RPA, on RPBE's structures gives an orthorhombic Mo1 Nb1 Ta1(001) slab in Fmm2, No. 42 a CO adsorption energy E_ads calculated within the random-phase approximation (RPA) of -2.47 eV. r2SCAN+rVV10 predicts that orthorhombic Al2 Ti1 in Cmmm, No. 65 has a cell volume per atom of 16 Å^3/atom. Experimentally, it has a volume of 16.09 Å³/atom (diffraction).